First-principles data

formula	symmetry	case	theory	remark	result	measured
AgBiSeS	P2/m, no. 10	-	DFT-HSE06	doubtful: it includes the strain energy of another functional's geometry	ΔE_mix vs. R-3m AgBiSe2 and R-3m AgBiS2 6.971 meV per atom	-
ordered Zr0.25Hf0.75O2 (100) surface	Cmmm, no. 65	slab thickness = 6.8 Å	DFT-r2SCAN	-	average nearest-neighbor distance ⟨dNN⟩ 1.988 angstrom; film thickness t from the outermost nuclear positions 6.334 angstrom; shortest interatomic distance 1.908 angstrom	-
Mo3TlTe3	P6_3/m, no. 176	neutral interstitial C, cell size N_atoms = 28	DFT (LDA)	doubtful	cell spin magnetic moment 0.001 μB	-
SrCaGaTaO6	I-4	-	DFT-PBEsol	-	calculated density 6.639 g cm⁻³; average nearest-neighbor distance ⟨dNN⟩ 2.083 angstrom; cell parameter a 5.478 angstrom; cell length c 7.908 angstrom; average distance d_avg from Sr to the 12 nearest atoms 2.772 angstrom; average distance d_avg from Ca to the 12 nearest atoms 2.765 angstrom	-
orthorhombic germanium monosulfide	-	2D sheet, number of layers: 2	HSE06@PBE	-	computed Eg^dir 2.108 eV	bulk GeS (Pnma): smallest direct gap = 1.6 eV (single crystal, room-temperature absorption)
ordered Si0.5Ge0.5 (001) surface	Pmma, no. 51	H-terminated 16.5 Å slab	DFT (LDA)	-	computed Eg^dir 0.671 eV	-
Li2CuMoWO8	P1	neutral Cu-on-Li antisite (site 2 of 2), 26-atom cell, from the pure elements	DFT-PBE	-	E_f 3.13 eV	-
21R-silicon carbide	-	B dopant on a C site (site 1 of 7), 4.76% B doping	DFT-PBEsol	-	cell parameter a 3.088 angstrom; cell length c 53.21 angstrom; mean distance between the dopant and its 4 nearest neighbours 1.944 angstrom; relative variation of the volume per atom 1.057 %	-
germanium (Ge)	-	(110) slab, H-terminated 6.1 Å slab	DFT-PBE	-	VBM depth below vacuum 4.64 eV	-
CrCS (100) surface	Pmn2_1, no. 31	slab thickness = 5.8 Å	DFT-r2SCAN	doubtful: the cells may differ in a second way, such as a distortion that only some of them made, so their differences needn't come from the stated change	electron work function 5.14 eV	-
ordered W0.5Mo0.5O3	Pmc2_1, no. 26	2D sheet, number of layers: 2	rev-vdW-DF2	-	cleaving energy 0.32 J m⁻²	-
Sr2GaSbO6 (100) surface	I4/m, no. 87	slab thickness = 8.3 Å	WC	doubtful: it includes the strain energy of another functional's geometry	surface formation energy 1.28 J m⁻²	-
AgCuAl	I4mm, no. 107	-	EAM (force field)	-	c11 81.56 GPa; c12 103.2 GPa; c13 94.02 GPa; c33 147.4 GPa; c44 37.00 GPa	-
rutile (titania)	-	(110) slab, slab thickness = 6.5 Å	r2SCAN+rVV10	-	electron affinity χ 5.02 eV	TiO2 (rutile, P42/mnm): electron affinity = 4 eV
WGeSi (010) surface	Fmm2, no. 42	slab thickness = 7.0 Å	DFT-r2SCAN	doubtful: it includes the strain energy of another functional's geometry	surface formation energy 2.05 J m⁻²	-
AuCu3	P-6m2, no. 187	neutral vacancy on the Au sublattice, in the gold-rich limit, using a cell of 36 atoms	PET-OMAD-S (machine-learned potential)	-	E_f 0.37 eV	-
ordered Zr0.2Ti0.8N (001) surface	Immm, no. 71	slab thickness = 7.6 Å	DFT-PBEsol	-	surface formation energy 2.98 J m⁻²	-
CdZn2SeTe2	P3m1, no. 156	-	DFT-PBEsol	-	volume per atom 27.8 Å³ per atom	-
tantalum arsenide (TaAs)	I4_1md, no. 109	(100) slab, slab thickness = 6.9 Å	DFT-PBEsol	-	electron work function 4.84 eV	-
Mg2CdCl6	P-31m, no. 162	-	SevenNet-0+D3(BJ) (machine-learned potential)	-	arithmetic mean of the Voigt and Reuss shear moduli 10.22 GPa; Hill-averaged Young's modulus 26.07 GPa; highest zone-center phonon frequency of the computed cell 274.8 cm-1; ΔE_mix vs. P-3m1 MgCl2 and P-3m1 CdCl2 4.389 meV per atom; Poisson's ratio (Voigt–Reuss–Hill average) 0.275	-
Ge2N2O	Cmc2_1, no. 36	neutral native O interstitial, cell size N_atoms = 30	vdW-DF-C09	-	computed widest DOS gap near the Fermi level EF 1.982 eV; computed gap between the highest occupied and lowest unoccupied levels 1.982 eV	-
In3Al3PAs5	P3m1, no. 156	Ge dopant on an Al site (site 2 of 3), sublattice concentration 1/9	MACE-MPA-0 (machine-learned potential)	-	ΔE_sub 1.33 eV	-
ordered Sb2Se1.5Te1.5	P-1, no. 2	Bi dopant on a Se site (6-fold site), sublattice concentration 1/9	PET-OMAD-S+D3(BJ) (machine-learned potential)	-	ΔE_sub 1.17 eV	-
AuAlC2N4 (010) surface	C2/m, no. 12	slab thickness = 6.3 Å	DFT-PBE	-	average nearest-neighbor distance ⟨dNN⟩ 1.410 angstrom; film thickness t from the outermost nuclear positions 6.903 angstrom; shortest interatomic distance 1.203 angstrom	-
nickel (Ni)	-	(111) slab, slab thickness = 4.1 Å	DFT-PBE	-	net spin moment 0.70 μB/atom	-
barium peroxide (BaO2)	Immm, no. 71	neutral vacancy on the O sublattice, -1.6% biaxial (100) strain, 24-atom supercell, O-rich conditions	SevenNet-0 (machine-learned potential)	doubtful	E_f 0.67 eV	-
SnPtS4	P2/m, no. 10	-	DFT (LDA)	doubtful: it includes the strain energy of another functional's geometry	ΔEf -0.55 eV per atom	-
ordered Sc0.5In0.5N (010) surface	C2/m, no. 12	slab thickness = 8.0 Å	RPBE	-	computed electronic band gap 0.00 eV	-
orthorhombic ZnSiN2	Pna21	(100) surface, 7.9 Å film	HSE06@PBE	-	VBM depth below vacuum 6.52 eV	-
PbSnSTe	R3m	(11-20) surface, 6.6 Å film	PW91	-	electron affinity χ 4.05 eV	-
L10 NiFe	P4/mmm	(110) surface, 5.2 Å film	DFT-PBEsol	-	net spin moment 1.78 μB/atom	-
LiAlC	F-43m	-	HSE06@PBE	-	computed electronic band gap 1.56 eV	-